DFT results

AgTaAs2 (R-3m) / DFT (PBEsol) / volume 18 Å³/atom
hexagonal ZrBeSi (P6_3/mmc, no. 194), +0.75% biaxial strain in the (10-10) plane / DFT (r2SCAN) / volume 15 Å³/atom
monoclinic GeSi2N4 (P2_1/m, no. 11), at 10 GPa / DFT (PBEsol) / volume 11 Å³/atom
tetragonal PdMg (P4/mmm, no. 123) / WC / volume 16 Å³/atom; vs experiment: PdMg (Pm-3m): volume 15.78 Å³/atom (diffraction)